Compound; Symmetry; expt.; Functional; Remark; Computed VBM–CBM gap [eV]
Ca2GeO4; Pnma; -; DD-r2SCANH with spin-orbit coupling; -; 7.26
Bi3SbO7; P-1; band gap = 2.71 eV (powder, UV-vis diffuse reflectance); an optimally tuned hybrid with spin-orbit coupling; -; 3.61
Ga2SiSe; I-42d; -; G0W0 with spin-orbit coupling; -; 1.83
Pd6Al5; #71; -; revTPSS; -; 0.00
KDyTe2; #166; -; HSE06+D3; 4f levels left out; 1.75
Cd2TeO5; #15; -; hybrid DFT (HSE06); -; 2.29
BaSiO3; #15; -; DD-r2SCANH with spin-orbit coupling; -; 8.30
Sc4InTe6; #63; -; r2SCAN+rVV10; -; 0.00
Mg2SnGeN4; Pc; -; hybrid DFT (HSE06); -; 3.04
Bi3SbS6; #160; -; HSE06+D3; -; 0.96
MgZnTe2; #115; -; hybrid DFT (HSE06); -; 2.55
MgHg4Te5; #119; -; DFT (r2SCAN); -; 0.07
Cu2CdGeTe2Se2; #5; -; r2SCAN+rVV10; -; 0.18
LiGdTe2; #166; -; hybrid DFT (HSE06); -; 1.29
HfZrO4; P21/c; -; r2SCAN+rVV10; -; 4.28
Mn2Ir; #65; -; DFT (r2SCAN); -; 0.00